{"compound": "orthorhombic aluminum oxychloride", "space_group": "Pmmn, #59", "system": "phosphorus at the oxygen position, 1 in 8", "method": "r2SCAN+D3(BJ)", "lattice constant a [angstrom]": 3.131, "cell length b [angstrom]": 3.828, "lattice parameter c [angstrom]": 7.739, "avg. dopant–NN distance (4 neighbors) [angstrom]": 2.381, "relative variation of the volume per atom [%]": 5.733}
{"compound": "monoclinic Cd3ZnSeSTe2", "space_group": "Cm, #8", "method": "PBEsol", "heat of formation [eV/atom]": -0.48}
{"compound": "tetragonal hafnium silicate", "space_group": "I-4m2, #119", "system": "neutral silicon on the hafnium site, under +1% of biaxial strain in the (001) plane (on the ordered crystal's own axes), 24-atom cell", "method": "PBE", "calculated widest gap in the density of states around E_F [eV]": 4.529, "calculated highest occupied to lowest unoccupied eigenvalue gap [eV]": 4.529, "lab value": "undoped HfSiO4 (amorphous): band gap = 6.0 eV"}
{"compound": "rhombohedral NaBiSSe", "space_group": "R3m, #160", "method": "PBEsol", "lowest zone-center optical phonon frequency (negative if imaginary) [1/cm]": 83.00}
{"compound": "rutile titanium dioxide", "space_group": "P42/mnm, #136", "system": "(001) slab, 7.4 Å film", "method": "LDA", "VBM depth below vacuum [eV]": 6.00, "lab value": "ionisation energy = 7.36 eV (single crystal, (001) face, photoelectron spectroscopy)"}
{"compound": "rhombohedral CoPd", "space_group": "R-3m, #166", "method": "LDA", "total magnetic moment per atom [μ_B/atom]": 1.07, "lab value": "CoPd (phase not stated): saturation moment per atom = 1.16 μB"}
{"compound": "K2PbPCl", "space_group": "Cmmm", "system": "(100) surface, 9.8 Å film", "method": "LDA", "calculated E_g [eV]": 0.00}
{"compound": "trigonal Ca2SbCl", "space_group": "P3m1, #156", "system": "(11-20) slab, 11.4 Å film", "method": "LDA", "VBM depth below vacuum [eV]": 4.18}
{"compound": "monoclinic Hf6C5", "space_group": "C2/m, #12", "system": "chlorine at the carbon position (site 3 of 3), 20% Cl", "method": "r²SCAN", "DOS within ~0.4 eV of E_F [states/eV per atom]": 0.297}
{"compound": "tetragonal CuSnO2", "space_group": "P4mm, #99", "system": "nanosheet, 2 layers", "method": "LDA", "cleavage energy E_cl [J m⁻²]": 0.24}
{"compound": "chalcopyrite silver gallium sulfide", "space_group": "I-42d, #122", "method": "PBE0@PBE", "calculated E_g [eV]": 2.94, "lab value": "band gap = 2.7 eV (300 K, thermal gap)"}
{"compound": "monoclinic HfWO4", "space_group": "P21/c, #14", "method": "PET-OMat-S (machine-learned potential)", "remark": "without LO-TO splitting", "top zone-centre optical mode [1/cm]": 755}
{"compound": "hcp Al", "space_group": "P63/mmc", "system": "(0001) surface, 4.7 Å film", "method": "PET-MAD-S 1.6 (machine-learned potential)", "surface formation energy [J m⁻²]": 0.78, "lab value": "Al (Fm-3m): mean surface energy = 0.98 J/m² (solid-vapor surface)"}
{"compound": "trigonal AgCuAl3", "space_group": "P3m1, #156", "system": "indium at the silver position, 1 in 6", "method": "PBEsol", "remark": "doubtful", "substitutional energy [eV]": 1.54}
{"compound": "W", "system": "(110) film, about 11 Å thick", "method": "RPBE", "DOS within ~0.2 eV of E_F [states/eV per atom]": 0.686}
{"compound": "Si6CSnGe4", "space_group": "Cm", "method": "GFN1-xTB (tight binding)", "K_0 [GPa]": 85}